Computed values

Measurements on unstrained RuS2 (Pa-3) find a smallest direct gap of 1.85 eV. With GLLB-SC, we obtain for laurite (ruthenium(IV) sulfide) (-4.5% [111] uniaxial strain) a calculated minimum direct energy gap of 1.921 eV.
Experimentally, unstrained SnS1.25Se0.75 (alloy, P-3m1) has an optical gap of 1.71 eV (300 K, piezoreflectance). Calculations on trigonal ordered SnS₁.₂₅Se₀.₇₅ in P3m1 ((0001) in-plane biaxial strain of -1.5%, no out-of-plane cell relaxation) with PBE+D3(BJ) yield a calculated minimum direct energy gap of 0.697 eV.
In experiments on unstrained WS2 (P63/mmc), the smallest direct gap is 2.0 eV (300 K, A exciton transition energy, exciton binding not added). With RPBE, we obtain for hexagonal tungsten(IV) sulfide (WS₂) in P6₃/mmc (+2% [112̄0] uniaxial strain) a calculated minimum direct energy gap of 1.724 eV.
Experiment gives InGaO3 (β-Ga2O3 type, C2/m) a band gap of 3.3 eV (approximate). With GGA-PBEsol, we obtain for rhombohedral InGaO₃ in R3 a calculated minimum direct energy gap of 1.793 eV.
With PBEsol+D3(BJ), we obtain for monoclinic Cd₃PbS₂Se₂ in Pm a calculated minimum direct energy gap of 1.199 eV.
In the lab, Ga1.5Al0.5O3 (alloy, monoclinic beta, C2/m) shows a band gap of 5.15 eV (film, XPS energy loss onset). Calculations on monoclinic ordered Ga₁.₅Al₀.₅O₃ in Cm (+1% biaxial strain parallel to (001)) with DFT-LDA yield a calculated minimum direct energy gap of 2.176 eV.
With PBEsol0, we obtain for cubic caesium lead bromide a calculated minimum direct energy gap of 3.146 eV.
With GGA-PBE, we obtain for tetragonal LaAuTi₂O₆ in P4/mmm (in the LaAgTi₂O₆ lattice) a calculated minimum direct energy gap of 1.734 eV.
With r2SCAN+D3(BJ), we obtain for hexagonal ordered AlTe₀.₅Se₀.₅ in P6₃mc a calculated minimum direct energy gap of 1.837 eV.
Calculations on an atomically thin sheet of WSTe with HSE yield a calculated minimum direct energy gap of 0.523 eV.
Calculations on rhombohedral Sc₄In₃N₇ in R3̄m (R3̄m-type order, 43% pairs of dissimilar atoms) with r²SCAN yield a calculated minimum direct energy gap of 2.330 eV.
Calculations on W4Se5Te3 in P3m1 (-1.2% biaxial strain in the (0001) plane) with PBE0@PBE yield a calculated minimum direct energy gap of 2.328 eV.
Calculations on monoclinic Cs₂PdI₂F₄ in C2/m (+1.2% biaxial strain parallel to (010)) with HSE06@PBE yield a calculated minimum direct energy gap of 1.442 eV.
With HSE, we obtain for tetragonal Ba₂ZrTiO₆ in P4/mmm (8 GPa) a calculated minimum direct energy gap of 3.907 eV.
Calculations on orthorhombic TlInSeTe in Ima2 (+1% biaxial strain parallel to (010)) with GGA-PBEsol yield a calculated minimum direct energy gap of 0.327 eV.
With GW (G₀W₀@PBE), we obtain for orthorhombic ordered Sc₀.₇₅In₀.₂₅N in Cmmm a calculated minimum direct energy gap of 1.715 eV.
As measured, W0.5Mo0.5S2 (alloy, P63/mmc) has a smallest direct gap of 1.86 eV (300 K, A exciton transition energy, exciton binding not added). With B3LYP, we obtain for hexagonal ordered W₀.₅Mo₀.₅S₂ in P6̄m2 a calculated minimum direct energy gap of 2.464 eV.
With SCAN, we obtain for trigonal Al₄TeSe₂S in P3m1 ((0001) in-plane biaxial strain of +1.5%, no out-of-plane cell relaxation) a calculated minimum direct energy gap of 1.848 eV.
Calculations on antifluorite dilithium selenide with r2SCAN+D3(BJ) yield a calculated minimum direct energy gap of 4.172 eV.
Calculations on monoclinic Sc₃AlO₆ in Cm (4 GPa) with DFT-LDA yield a calculated minimum direct energy gap of 4.289 eV.
With mBJ, we obtain for rhombohedral Zn₂SnGeO₆ in R3 a calculated minimum direct energy gap of 2.756 eV.
Calculations on trigonal In₃GaTe₂Se₂ in P3m1 (-3% [11̄00] uniaxial strain) with PBE+D3(BJ) yield a calculated minimum direct energy gap of 0.345 eV.
Experimentally, GaAlO3 (alloy, R-3c) has a band gap of 6.45 eV (film, XPS energy-loss onset). Calculations on rhombohedral GaAlO₃ in R3c with HSE06@PBE yield a calculated minimum direct energy gap of 5.757 eV.
Calculations on monoclinic Li₂P₃ in C2/m (6 GPa) with r²SCAN yield a calculated minimum direct energy gap of 1.030 eV.